Calculations on the (10-10) surface of Cu2IrMg3 [P-3m1] (7.6 Å film) with DFT-LDA yield a work function of 3.61 eV.
With GGA-PBEsol, we obtain for Al2Np [Fd-3m] a lattice constant a of 7.656 Å. Experiment gives Al2Np (Fd-3m) a = 7.785 Å (X-ray diffraction).
With TM, we obtain for ZnHgSeTe [Pmn2_1] (remark: doubtful: it includes the strain energy of another functional's geometry) an energy of formation of -0.27 eV per atom.
With DFT-LDA, we obtain for the (11-20) surface of Ga4AlN2P3 [R3m] (7.2 Å film) an ionization potential of 5.62 eV.